{"formula": "In₃Se₄", "sg": "R-3m, No. 166", "case": "Ni incorporated on the In sublattice (NiIn) (3-fold site), 1 in 12", "xc": "r2SCAN+rVV10", "remark": "doubtful", "substitutional energy [eV]": 1.09}
{"formula": "TiHfGe", "sg": "P-62m, No. 189", "xc": "hybrid DFT (HSE06)", "remark": "doubtful: it includes the strain energy of another functional's geometry", "ΔH_f [eV atom⁻¹]": -0.77}
{"formula": "CuNb₂(101) surface", "sg": "I4/mcm, No. 140", "case": "7.6 Å film", "xc": "v2-sregTM", "DOS near E_F (about ±0.2 eV) [states/eV per atom]": 1.270}
{"formula": "Mo₁₀Nb₃TiTa₂", "sg": "Amm2, No. 38", "xc": "MACE-MPA-0 (machine-learned potential)", "ΔH_f [eV atom⁻¹]": -0.12}
{"formula": "Ga₄CdO₇", "sg": "C2/c, No. 15", "xc": "GW (G0W0 from HSE06)", "computed max. energy gap near E_F [eV]": 4.489, "computed energy separation between the highest filled and lowest empty states [eV]": 4.489}
{"formula": "AlGaCu", "sg": "P4/nmm, No. 129", "xc": "r2SCAN+D3(BJ)", "computed electronic band gap [eV]": 0.00}
{"formula": "MgZn4CdHg4Se4Te6", "sg": "P1", "xc": "hybrid DFT (HSE06)", "computed electronic band gap [eV]": 1.07}
{"formula": "SrCaCr2O8", "sg": "I-4m2", "case": "(100) surface, 3.7 Å film", "xc": "PBEsol+U", "remark": "doubtful: it includes the strain energy of another functional's geometry", "E_surf [J/m²]": 0.35}
{"formula": "MgSc4PdCu2", "sg": "R-3m", "case": "Au substituting for Pd, 1 in 4", "xc": "DFT (r2SCAN)", "length of lattice vector a [Å]": 4.713, "c [Å]": 23.30, "mean distance between the dopant and its 8 nearest neighbours [Å]": 2.857, "volume change per atom [%]": 0.599}
{"formula": "Rh₅FeMg₄(101) surface", "sg": "P4/mmm, No. 123", "case": "9.0 Å film", "xc": "DFT (r2SCAN)", "computed electronic band gap [eV]": 0.00}
{"formula": "Rh₃La₇", "sg": "P6₃mc, No. 186", "case": "Ni incorporated on the Rh sublattice (NiRh), 1 in 12", "xc": "r2SCAN+rVV10", "remark": "doubtful: the moment doesn't fit the electron count, so bands are partly filled on this k-mesh", "computed energy separation between the highest filled and lowest empty states [eV]": 0.000}
{"formula": "Al₂Ga₄PSb₅", "sg": "R3, No. 146", "xc": "DFT (r2SCAN)", "atomic volume [Å³/atom]": 27.5}
{"formula": "SrMg6La5", "case": "(001) film, about 8 Å thick ({110} on the underlying cubic axes), with Nd for the outermost La", "xc": "DFT-PBEsol", "remark": "doubtful", "DOS near E_F (about ±0.2 eV) [states/eV per atom]": 2.899}
{"formula": "B₂PSb(11-20) surface", "sg": "R3m, No. 160", "case": "8.6 Å film", "xc": "HLE16", "IP [eV]": 6.07}
{"formula": "SnGeSi2O8", "sg": "P-4", "case": "neutral O vacancy (next to 1 Si), 24-atom cell, from the pure elements", "xc": "DFT-PBEsol", "energy of formation [eV]": 3.28}
{"formula": "SrGeN₂", "sg": "I-42d, No. 122", "xc": "GLLB-SC", "electron band mass [mₑ]": 0.33}
{"formula": "Pd₇Rh₂", "sg": "P-31m, No. 162", "case": "neutral Pd-on-Rh antisite defect (PdRh), 27-atom cell", "xc": "hybrid DFT (HSE06)", "DOS near E_F (about ±0.4 eV) [states/eV per atom]": 1.241}
{"formula": "ZrTa5C6", "sg": "P2/m", "case": "neutral Ta vacancy (site 3 of 3), 24-atom cell", "xc": "DFT (r2SCAN)", "DOS near E_F (about ±0.4 eV) [states/eV per atom]": 0.240}
{"formula": "Hf5NbN6", "sg": "P-6m2", "case": "C substituting for N (site 3 of 3), 1 in 24", "xc": "DFT-PBEsol", "DOS near E_F (about ±0.4 eV) [states/eV per atom]": 0.259}
{"formula": "Ga₆ZrMg", "sg": "P4/mmm, No. 123", "case": "Hg incorporated on the Ga sublattice (HgGa) (site 2 of 2), 1 in 24", "xc": "DFT (r2SCAN)", "substitutional energy [eV]": 0.46}
{"formula": "InCd₂NaS₄", "sg": "I-42m, No. 121", "case": "neutral Na-on-In antisite defect (NaIn), 32-atom cell", "xc": "DFT-PBEsol", "remark": "doubtful: the moment doesn't fit the electron count, so bands are partly filled on this k-mesh", "total spin magnetic moment of the cell [Bohr magnetons]": 1.888, "maximum site-projected spin moment [Bohr magnetons]": 0.232}
{"formula": "Ga₂InP₂Sb", "sg": "Cm, No. 8", "case": "neutral In-on-Ga antisite defect (InGa) (next to 2 P and 2 Sb), 36-atom cell", "xc": "hybrid DFT (HSE06)", "computed max. energy gap near E_F [eV]": 1.127, "computed energy separation between the highest filled and lowest empty states [eV]": 1.127}
{"formula": "Sr3Fe2SnO9", "sg": "P-3", "case": "neutral Sr vacancy (site 1 of 2), 45-atom cell", "xc": "TASK", "DOS near E_F (about ±0.4 eV) [states/eV per atom]": 0.320, "DOS spin polarization near E_F [%]": 18.96, "total spin magnetic moment of the cell [Bohr magnetons]": 22.83, "maximum site-projected spin moment [Bohr magnetons]": 3.505}
{"formula": "InPd₇Sb₂", "sg": "I4/mmm, No. 139", "case": "neutral Pd vacancy (VPd) (8-fold site), 30-atom cell, from the pure elements", "xc": "DFT-PBEsol", "energy of formation [eV]": 1.06}
{"formula": "Pt₃W(100) surface", "sg": "Pmmn, No. 59", "case": "4.5 Å film", "xc": "MS-PBEl", "DOS near E_F (about ±0.2 eV) [states/eV per atom]": 0.769}
{"formula": "Pb3Zn2S2Te3", "sg": "Cm", "case": "(010) surface, 8.2 Å film", "xc": "DFT-PBEsol", "E_surf [J/m²]": 0.28}
{"formula": "AlIrLa", "case": "(010)-oriented film, about 8 Å thick (on the ordered crystal's own axes), with Sb for the outermost Al", "xc": "vdW-DF-cx", "DOS near E_F (about ±0.2 eV) [states/eV per atom]": 0.550}
{"formula": "ordered ZrIn₀.₅Al₀.₅", "sg": "Pmmm, No. 47", "xc": "hybrid DFT (HSE06)", "remark": "doubtful: it includes the strain energy of another functional's geometry", "ΔH_f [eV atom⁻¹]": -0.44}
{"formula": "AlGa₅Mn₆", "sg": "Cmmm, No. 65", "xc": "DFT (r2SCAN)", "length of lattice vector a [Å]": 3.797, "b lattice parameter [Å]": 11.39, "c [Å]": 7.486, "D_calc [g/cm³]": 7.234, "average nearest-neighbor distance ⟨d_NN⟩ [Å]": 2.661, "shortest interatomic distance [Å]": 2.654}
{"formula": "Sn₂As₂Se₅", "sg": "P-3m1, No. 164", "xc": "hybrid DFT (HSE06)", "computed max. energy gap near E_F [eV]": 0.321, "computed energy separation between the highest filled and lowest empty states [eV]": 0.321}
{"formula": "Rh₃LaB", "sg": "Pm-3m, No. 221", "xc": "DFT (r2SCAN)", "length of lattice vector a [Å]": 4.260, "experiment": "a = 4.251 Å (powder)"}
{"formula": "ordered Ga₀.₈Al₀.₂P₀.₄Sb₀.₆", "sg": "Cm, No. 8", "case": "Se incorporated on the P sublattice (SeP) (next to 1 Al and 3 Ga), 1 in 6", "xc": "DFT-PBEsol", "remark": "doubtful: it includes the strain energy of another functional's geometry", "substitutional energy [eV]": -0.01}